Calculated properties

Compound; Symmetry; Case; Theory; Remark; Highest-frequency Γ mode without LO–TO splitting [cm^-1]; lab value
Mg₂SnSiN₄; I-4; +0.8% strain applied along the [001] axis; PBE; without LO-TO splitting; 748; -
SnSiC₂; P-4m2; +1.5% (110) biaxial strain; PBEsol; without LO-TO splitting; 693; -
Al₃NPAs; P3m1; +1% (0001) biaxial strain; MACE-MPA-0 (machine-learned potential); without LO-TO splitting; 658; -
MnFeAl₂; P4/mmm; -; PET-OMat-S (machine-learned potential); without LO-TO splitting; 342; -
LiIn₃; Pm-3m; -; LDA; without LO-TO splitting; 224; -
Al₄PAs₂Sb; R3m; -; r2SCAN; without LO-TO splitting; 432; -
K₂MgFeF₆; C2/m; -; PET-OMat-S+D3(BJ) (machine-learned potential); without LO-TO splitting; 454; -
NaTaSeS; P-6m2; -; LDA; without LO-TO splitting; 387; -
Pb₂SSe; R-3m; -; PBE; without LO-TO splitting; 182; -
GeBiSbSe₄; I-4m2; -; PET-OMAD-S (machine-learned potential); without LO-TO splitting; 142; -
zinc-blende GaSb; F-43m; -; PBE; without LO-TO splitting; 217; highest zone-centre phonon = 226 cm⁻¹ (by Raman scattering, on a bulk sample)
ZrNb₅; P2/m; -; ADP (force field); without LO-TO splitting; 185; -
L12 NbRu₃; Pm-3m; -0.8% (001) biaxial strain; CHGNet 0.3.0 (machine-learned potential); without LO-TO splitting; 118; -
Al₂PAs; P-4m2; cell parameters taken from Ga₂PAs; GFN1-xTB (tight binding); without LO-TO splitting; 333; -
Ca₃VCAs₂; P-6m2; -; MACE-MPA-0 (machine-learned potential); without LO-TO splitting; 307; -
Ag3NbS4; P-43m; -; PBEsol; without LO-TO splitting; 387; -
Mg₂ZnO₃; P-3m1; -2% strain applied along the [0001] axis; rigid-ion Morse (force field); without LO-TO splitting; 724; -
GaBNP; P3m1; -; LDA; without LO-TO splitting; 928; -
TaCuAl₂; I4/mmm; -; PET-OMat-S (machine-learned potential); without LO-TO splitting; 311; -
cubic Laves phase TiCo₂; -; -; EAM (force field); without LO-TO splitting; 414; -
GaAlP₂; P-4m2; +0.5% (001) biaxial strain; PBE; without LO-TO splitting; 438; -
LaH₂F; P6/mmm; -3% strain applied along the [11-20] axis; r2SCAN; without LO-TO splitting; 1200; -
CoZnSiO₄; Imma; -; rigid-ion Morse (force field); without LO-TO splitting; 893; -
wurtzite InN; P6₃mc; +0.75% (10-10) biaxial strain; GFN1-xTB (tight binding); without LO-TO splitting; 428; InN (F-43m): highest zone-centre phonon = 457 cm⁻¹ (film, Raman scattering)